{"compound": "TiMo6", "space_group": "R-3m", "method": "HSE06", "calculated VBM–CBM gap [eV]": 0.0}
{"compound": "Y2ScPt6Pd3", "space_group": "C2/m", "method": "HSE06", "electronic DOS in a window of about ±0.4 eV centered on the Fermi energy [states/eV per atom]": 0.485, "Γ-point frequency of the computational cell's topmost phonon branch [cm^-1]": 214.2, "enthalpy of mixing ΔH_mix from the P4/mmm end members YPt2Pd and ScPt2Pd [meV per atom]": 9.065}
{"compound": "Rh3In", "space_group": "P63/mmc", "method": "HSE06", "calculated VBM–CBM gap [eV]": 0.0}
{"compound": "CdMgPtSb", "space_group": "F-43m", "method": "PET-OMAD-S (machine-learned potential)", "E_f [eV/atom]": -0.2}
{"compound": "VPt", "space_group": "P4/mmm", "system": "ε_[001] = +2%, uniaxial", "method": "PBEsol", "lowest optical phonon frequency at Γ (imaginary shown as negative) [cm^-1]": 166.5}
{"compound": "niobium monoxide (NbO)", "space_group": "Pm-3m", "system": "ε_biax = +1% in the (110) plane", "expt.": "unstrained NbO (Pm-3m): volume 12.44 Å³/atom (diffraction)", "method": "SevenNet-0 (machine-learned potential)", "volume per atom [A^3/atom]": 13}
{"compound": "MgV2Br6", "space_group": "C2/m", "method": "r2SCAN", "remark": "not the ground state", "calculated VBM–CBM gap [eV]": 2.2}
{"compound": "TaW2S4", "space_group": "C2/m", "system": "using the VW2S4 cell parameters", "method": "r²SCAN+D3(BJ)", "electronic DOS in a window of about ±0.2 eV centered on the Fermi energy [states/eV per atom]": 0.487}